At the GGA-PBEsol level, PbCdSeTe [P3m1] shows a hole effective mass mh* harmonically averaged over directions of 0.378 mₑ.
At the SCAN level, HgPbSTe [Pmm2] shows a N(E) within ~0.2 eV of EF of 0.054 states/eV per atom.
At the MACE-MPA-0 (machine-learned potential) level, PdWTi₂Si₄ [Pm] (remark: doubtful: it relaxed to a cell whose proportions differ from the given one's by over 8%) shows a formation energy per atom of -0.42 eV atom⁻¹.
At the Stillinger-Weber (force field) level, ZnHg₂Te₃ [Imm2] ([100] axis strained uniaxially by -1.5%) shows a cell volume per atom of 31.6 Å^3/atom.
According to GGA-PBEsol, Ga₄InAsSb₄ [R3m] (biaxial ε∥ = +1%, (0001) plane) has a lattice parameter along the a axis of 4.362 Å, a unit-cell parameter c of 52.77 Å, a density ρ of 5.474 g/cm³, an average nearest-neighbor distance of 2.637 Å, a distance from arsenic to the closest atom in its first coordination shell of 2.606 Å and a largest As–ligand distance in the first coordination shell of 2.633 Å.
When MnTe (NiAs type, P63/mmc) is measured, the ordered moment is 5 μB (for Mn). At the HSEsol level, MnTe [P63/mmc] (remark: not the ground state) shows a highest spin moment of any atom of 4.137 μB.
According to GGA-PBE, a 2D sheet of ZrHf₂S₅Se has an IP of 6.13 eV.
At the GGA-PBE level, In₂Ca₂O₅ [Ima2] shows a cell volume per atom of 14.6 Å^3/atom.
At the GGA-PBEsol level, CoFeO₂ [P2/m] (biaxial ε∥ = -0.75%, (100) plane) shows a net spin moment of 0.00 Bohr magnetons per atom.
At the GGA-PBE level, WTaSi₄ [C2/m] (under uniaxial strain of +3% in the [100] direction, other dimensions fixed) shows an average nearest-neighbor distance of 2.656 Å, a distance from silicon to the closest atom in its first coordination shell of 2.644 Å and a largest Si–ligand distance in the first coordination shell of 2.752 Å.
Measurements on GeO2 (P42/mnm) find a band gap of 4.68 eV (rutile, 10 K, optical absorption). According to GW (G₀W₀@PBE), argutite (GeO₂) (initial structure: rutile) has a calculated direct gap Eg,dir of 3.265 eV.
At the PET-MAD-S 1.6+D3(BJ) (machine-learned potential) level, Bi4S3Te3 [R3m] (+2% uniaxial strain along [1-100], other dimensions held) shows an elastic strain energy of 2.821 meV per atom and a tension-positive uniaxial stress of 1.479 GPa.
According to GGA-PBEsol, AlIn₂Sb₃ [I4̄m2] has a GH of 23.17 GPa, an E_Hill of 59.56 GPa, a second-order elastic constant C11 of 82.26 GPa, a second-order elastic constant C12 of 21.36 GPa and a second-order elastic constant C13 of 35.77 GPa.
At the rVV10 level, NbCrS₄ [P6̄m2] (at 4 GPa) (remark: doubtful) shows a cell volume per atom of 17.2 Å^3/atom.
According to PBE+SOC, AlMn [Pm3̄m] has a calculated E_gap of 0.00 eV.
According to GGA-PBE, Zn₄TeSe₃ [P4̄3m] (at 4 GPa) has a hole effective mass mh* harmonically averaged over directions of 0.216 mₑ.
At the MACE-MPA-0+D3(BJ) (machine-learned potential) level, HfAl₂PbO₆ [R32] shows a formation energy per atom of -2.78 eV atom⁻¹.
According to r2SCAN+rVV10, ReWS₄ [P6̄m2] (at 3 GPa) has a N(E) within ~0.2 eV of EF of 0.406 states/eV per atom, a degree of spin polarisation around EF of 39.72 % and a highest spin moment of any atom of 0.639 μB.
According to r²SCAN, CuPt-ordered Ga₂PAs has a total energy with respect to the P3m1 configuration with 17% unlike-atom pairs of 0.159 meV per atom.
At the PET-OMat-S (machine-learned potential) level, PbSn₂SeTe₂ [P3m1] shows a softest optical mode frequency at q = 0 (negative if unstable) of 31.28 1/cm.
At the r²SCAN level, PdFe₃Li₃O₈ [R3̄m] (biaxial ε∥ = -1.6%, (0001) plane) shows a cell volume per atom of 9.6 Å^3/atom.
When CrKRb2F6 (Fm-3m) is measured, the volume is 17.14 Å³/atom (diffraction). At the SevenNet-l3i5 (machine-learned potential) level, cubic elpasolite CrKRb₂F₆ shows a cell volume per atom of 18.2 Å^3/atom.
At the GGA-PBE level, bcc Ta (under uniaxial strain of +2.4% in the [110] direction, other dimensions fixed) shows a N(E) within ~0.2 eV of EF of 1.396 states/eV per atom, a mean Fermi speed of 5.657 10⁵ m/s, an elastic strain energy of 9.108 meV per atom and a tension-positive uniaxial stress of 6.495 GPa.
At the LDA level, WNbC [P4/nmm] shows a N(E) within ~0.2 eV of EF of 0.475 states/eV per atom.
According to r²SCAN, a 2D sheet of PtSnS₂Se₂ has a lattice parameter along the a axis of 3.692 Å, a unit-cell parameter b of 6.380 Å, an average nearest-neighbor distance of 2.468 Å and an out-of-plane distance between the outermost atoms of 2.876 Å.
At the GGA-PBE level, LiI [P6₃mc] (biaxial ε∥ = +1.2%, (0001) plane) shows an elastic strain energy of 0.657 meV per atom and an average in-plane normal stress (+ tensile, − compressive) of 0.292 GPa.
As measured, unstrained Pd3Co (phase not stated) has an ordered moment of 1.92 μB (for Co, neutron diffraction). At the r²SCAN level, Pd₃Co [P6₃/mmc] (using the CoNi₃ cell parameters) shows a N(E) within ~0.2 eV of EF of 0.888 states/eV per atom, a degree of spin polarisation around EF of -72.00 % and a highest spin moment of any atom of 2.001 μB.
According to GGA-PBEsol, Ni₅Pt₄Fe₃ [Pmmm] ([001] axis strained uniaxially by -1.2%) has a lattice parameter along the a axis of 3.646 Å, a unit-cell parameter b of 3.711 Å, a unit-cell parameter c of 10.92 Å, a density ρ of 13.96 g/cm³, an average nearest-neighbor distance of 2.548 Å and a distance from platinum to the closest atom in its first coordination shell of 2.535 Å.
According to GGA-PBE, CuZnSSe [P3m1] (+1% biaxial strain in the (10-10) plane) has a unit-cell parameter c of 6.600 Å, a density ρ of 4.799 g/cm³, an average nearest-neighbor distance of 2.340 Å, a distance from sulfur to the closest atom in its first coordination shell of 2.310 Å, a largest S–ligand distance in the first coordination shell of 2.349 Å and a strain component in the direction normal to (101̄0) of -1.067 %.
At the GGA-PBEsol level, Bi₂AlGa [P3m1] ([0001] axis strained uniaxially by -1.5%) shows a lattice parameter along the a axis of 4.487 Å, a unit-cell parameter c of 7.252 Å, a density ρ of 6.760 g/cm³, an average nearest-neighbor distance of 2.733 Å, a distance from gallium to the closest atom in its first coordination shell of 2.728 Å and a largest Ga–ligand distance in the first coordination shell of 2.739 Å.
According to GGA-PBE, CdGeNBi [P3m1] has a softest optical mode frequency at q = 0 (negative if unstable) of 48.85 1/cm.
According to r²SCAN, In₃Au₂Pd [R3m] (at 4 GPa) has a cell volume per atom of 21.3 Å^3/atom.